Computed values

HSEsol run on VCr (C2/c) finished: V/N = 11.7 A^3/atom
r²SCAN run on Sc6AlGaSi4 (C2/m), (001) in-plane biaxial strain of +1.6% finished: V/N = 19.2 A^3/atom
GGA-PBEsol run on Sn4SSeTe2 (R3m), (11-20) in-plane biaxial strain of +1.2% finished: V/N = 28.3 A^3/atom
GGA-PBEsol run on GaAlAs2 (P3m1), (0001) in-plane biaxial strain of +1.5% finished: V/N = 23.3 A^3/atom
MACE-MPA-0 (machine-learned potential) run on TaIn2 (P4/mmm) finished: V/N = 21.5 A^3/atom
GGA-PBEsol run on LaLiO2 (P63/mmc) finished: V/N = 17.5 A^3/atom
B3PW91 run on chalcopyrite silver gallium diselenide, at a pressure of 3 GPa finished: V/N = 24.1 A^3/atom; vs experiment: AgGaSe2 (I-42d) at ambient pressure: volume 24.26 Å³/atom (diffraction)
DFT-LDA run on chalcopyrite BeGeP2 finished: V/N = 17.0 A^3/atom